Simulation summary

| Crystal | Space group | System | Functional | Remark | Result | experiment |
|---|---|---|---|---|---|---|
| MnFeCo2 | P4/mmm | - | PBEsol | - | density of states within about 0.2 eV of the Fermi level 0.594 states/eV per atom; mean Fermi velocity 2.827 10⁵ m/s; spin polarisation near the Fermi level 63.23 %; largest spin moment on one atom 2.971 μB | - |
| W2TiVO8 | Pmmm | under biaxial strain of +1.5% in the (001) plane | PBE | doubtful | longest distance from Ti to its first shell of neighbours 2.007 Å; strain normal to the (001) plane -0.609 % | - |
| Sr2HfTiO6 | Amm2 | relaxed from the Cm phase | r2SCAN | - | formation energy -3.52 eV per atom | - |
| TaSi3C2Ge2 | P3m1 | at 15 GPa | PBEsol | - | lattice constant a 2.968 Å; lattice constant c 13.58 Å; density 6.964 g/cm³; mean distance to the nearest neighbour 2.058 Å; mean distance from the Ta site to its 10 nearest neighbours 2.822 Å | - |
| FePtPdNi | P2/m | uniaxial [100] strain of +4.5% | EAM (force field) | - | energy relative to the unstrained cell 11.44 meV/atom; uniaxial stress, positive in tension 6.619 GPa | - |
| CoNiSn8 | C222 | - | optB86b-vdW | - | density of states within about 0.2 eV of the Fermi level 0.542 states/eV per atom | - |
| IrNi3Ge2Si2 | Pm | +1% biaxial strain in the (001) plane | PET-OMat-S (machine-learned potential) | - | volume 13.7 Å³ per atom | - |
| lithium gallium disulfide (LiGaS2) | P-3m1 | under biaxial strain of +1.5% in the (0001) plane | PBE | - | volume 17.2 Å³ per atom | unstrained LiGaS2 (Pna21): volume 19.90 Å³/atom (diffraction) |
| Mn3ZnN | Pm-3m | - | PBE | not the ground state | magnetic moment 0.83 μB per atom | - |
| rocksalt thallium monobromide | Fm-3m | - | rSCAN | - | shear modulus (Hill average) 6.49 GPa; Young's modulus (Hill average) 17.55 GPa; elastic constant C11 44.88 GPa; elastic constant C12 7.06 GPa; elastic constant C44 2.55 GPa | TlBr (CsCl type, Pm-3m): shear modulus 8.79 GPa (single crystal, 300 K, Hill average of single-crystal constants, ultrasonic pulse); TlBr (Pm-3m): Young's modulus 24 GPa |
| yttrium orthoniobate (YNbO4) | Cmmm | - | PBE | - | lowest optical phonon at the zone centre (negative if imaginary) -213.0 cm⁻¹; mean electronic relative permittivity 5.261; long-wavelength refractive index (mean over directions) 2.294 | - |
| nitratine (NaNO3) | R-3c | at 8 GPa | LDA | - | lowest optical phonon at the zone centre (negative if imaginary) -59.54 cm⁻¹ | - |
| Ni4GeSi3 | R3 | (10-10) in-plane biaxial strain of -2.25%, no out-of-plane cell relaxation | LDA | - | density of states within about 0.2 eV of the Fermi level 0.333 states/eV per atom | - |
| BaSrHf2O6 | P4/mmm | at 12 GPa | GW (G0W0@PBE) | - | computed band gap 5.33 eV | - |
| BaCaFeH6 | F-43m | - | r2SCAN | - | volume 11.7 Å³ per atom | - |
| W3MoSe12 | P4 | - | PET-MAD-S 1.6 (machine-learned potential) | without LO-TO splitting | highest zone-center phonon 366 cm⁻¹ | - |
| ReMoO6 | P4/mmm | under biaxial strain of -1% in the (001) plane | LDA | - | density of states within about 0.2 eV of the Fermi level 0.149 states/eV per atom; energy relative to the unstrained cell 6.278 meV/atom; mean in-plane stress, positive in tension -7.677 GPa | - |
| WMoO6 | P4mm | - | PBEsol | - | lattice constant a 5.304 Å; lattice constant c 3.963 Å; density 5.596 g/cm³; mean distance to the nearest neighbour 1.817 Å; longest distance from Mo to its first shell of neighbours 1.891 Å | - |
| Fe2Pt2PdNi3 | Pmm2 | - | PET-OMat-S (machine-learned potential) | - | shear modulus (Hill average) 88.11 GPa; Young's modulus (Hill average) 210.3 GPa | - |
| MnNbO4 | P2/c | - | HSE06 | not the ground state | computed band gap 1.64 eV | - |
| Ag2GaAlO4 | C2/m | at 10 GPa | PBEsol | - | electron effective mass 0.27 electron masses | - |
| AgNaCl2 | R-3m | - | PET-MAD-S 1.6 (machine-learned potential) | - | shear modulus (Hill average) 11.46 GPa; Young's modulus (Hill average) 31.08 GPa; elastic constant C11 50.85 GPa; elastic constant C12 27.22 GPa; elastic constant C13 29.93 GPa; elastic constant C33 48.96 GPa | - |
| GaSbTe2Se | - | 2D sheet | PBEsol | doubtful | work function 5.40 eV | - |
| In3GaN4 | R3m | - | PBEsol | - | volume 14.5 Å³ per atom | - |
| Ge2SiP3 | - | 2D sheet, +4.5% in-plane biaxial strain | HSE06@PBE | - | electron affinity 4.11 eV | - |
| fluorite-type SiO2 | Fm-3m | - | PBE | - | energy relative to the C2221 structure 1275 meV/atom | - |
| Hf2ZrSnS8 | P2/m | - | PBE+D3(BJ) | - | volume 22.0 Å³ per atom | - |
| ScFeCl6 | - | 2D sheet, +2% in-plane biaxial strain | PBEsol | doubtful | hole mass (harmonic mean over directions) 4.499 m_e | - |
| WNbTe4 | - | sheet | LDA | - | work function 5.09 eV | - |
| Ta2MoTiSi4 | Pmm2 | - | optB88-vdW | doubtful: it includes the strain energy of another functional's geometry | formation energy -0.22 eV per atom | - |
| Cd7S3Se2Te2 | Imm2 | - | PBE | - | volume 29.9 Å³ per atom | - |
| La3Ti2N3O4 | I-4m2 | -4.5% biaxial strain in the (001) plane | PBE | - | energy relative to the unstrained cell 54.28 meV/atom; mean in-plane stress, positive in tension -14.77 GPa | - |